monoclinic ordered AlAs0.875Sb0.125 (C2, #5), Sn(Al) defect (site 2 of 4), site fraction 1/16 | DFT-PBEsol | substitution energy 1.48 eV
rhombohedral Bi2SnInAu2 (R3m, #160), As(Bi) defect (site 1 of 2), x_As = 12.5% | revPBE | electronic DOS in a window of about ±0.4 eV centered on the Fermi energy 0.441 states/eV per atom
tetragonal Si2CGe (P-4m2, #115), Al(Si) defect (next to 4 C), x_Al = 12.5% | DFT (LDA) | electronic DOS in a window of about ±0.4 eV centered on the Fermi energy 0.141 states/eV per atom
monoclinic Ni2Ti2GeSi (P21/m, #11) | DFT (LDA) (remark: doubtful: it includes the strain energy of another functional's geometry) | formation enthalpy -0.80 eV atom⁻¹
rhombohedral AlGa2InO6 (R3, #146), Li(i)[0] defect, 40-atom supercell, elemental reference states | PBEsol+D3(BJ) (remark: doubtful: it includes the strain energy of another functional's geometry) | defect formation enthalpy ΔHf -0.16 eV
CdTe, (110)-oriented surface, t_film = 11.5 Å | DFT-r2SCAN | theoretical lowest direct bandgap 1.797 eV; vs observed: bulk CdTe (F-43m): band gap = 1.45 eV (bulk)
monoclinic ordered NaCl0.6Br0.4 (C2/m, #12), (001)-oriented surface, t_film = 12.8 Å | DFT-PBEsol | IP 6.58 eV
CaCo2O4 (Cmcm) | DFT-r2SCAN | electronic DOS in a window of about ±0.4 eV centered on the Fermi energy 0.100 states/eV per atom
Cd2Zn3Te5 (I-4m2) | DFT-PBEsol | formation enthalpy -0.38 eV atom⁻¹
monoclinic TaTiGeSi3 (C2, #5) | MACE-MPA-0 (machine-learned potential) | K0 183 GPa
rutile TiO2 (P42/mnm, #136) | DFT-PBEsol | volume 10.4 Å³ per atom; vs observed: volume = 10.41 Å³/atom (diffraction)
orthorhombic Zr2SrBaO6 (Pmn21, #31) | rigid-ion Morse (force field) | volume 14.5 Å³ per atom
rhombohedral PbGeCSi (R3m, #160) | DFT-PBEsol | volume 19.7 Å³ per atom
ZrSnS4 (Imma) | BLYP | theoretical maximum gap around the Fermi energy 0.303 eV | theoretical energy separation between the highest filled and lowest empty states 0.303 eV
rhombohedral PtSn3S7Se (R3m, #160), Pt(Sn)[0] defect, 24-atom supercell, elemental reference states | PET-MAD-S 1.6 (machine-learned potential) | defect formation enthalpy ΔHf -0.01 eV
alpha-quartz GeO2, V(O)[0] defect, periodic cell with 27 atoms | DFT (LDA) | theoretical maximum gap around the Fermi energy 3.397 eV | theoretical energy separation between the highest filled and lowest empty states 3.397 eV; vs observed: undoped GeO2 (hexagonal, quartz type, P3121): band gap = 6.6 eV
monoclinic CuAl (C2/m, #12), (100)-oriented surface, t_film = 4.3 Å | DFT-PBE | average nearest-neighbour interatomic distance 2.625 Å | film thickness t from the outermost nuclear positions 2.189 Å | shortest interatomic distance 2.625 Å
orthorhombic Ti2SO (Imm2, #44), V(S)[0] defect, 32-atom supercell, elemental reference states | DFT (LDA) (remark: doubtful: it includes the strain energy of another functional's geometry) | defect formation enthalpy ΔHf 4.49 eV
hcp Re (P63/mmc, #194), (11-20)-oriented surface, t_film = 11.0 Å | DFT-r2SCAN | workfunction 4.52 eV; vs observed: work function = 5.08 eV (single crystal, (11-20) face, clean surface, field emission)
monoclinic SnZnAsP (Cc, #9) | DFT-PBEsol | CBM effective mass 0.03 m0
IrNiSi2 (Pmm2) | MACE-MPA-0 (machine-learned potential) | formation enthalpy -0.50 eV atom⁻¹
rock-salt HfN (Fm-3m), C substituting for N, 1 in 16 | RPBE | electronic DOS in a window of about ±0.4 eV centered on the Fermi energy 0.288 states/eV per atom
rhombohedral Zr2HfSe6 (R-3, #148), isolated sheet, N = 4 layers | PBE+D3(BJ) (remark: doubtful: the gap is so narrow that the bands may be inverted) | CBM effective mass 0.34 m0
Na3HF2 (C2/m) | PET-MAD-S 1.6 (machine-learned potential) | formation enthalpy -2.08 eV atom⁻¹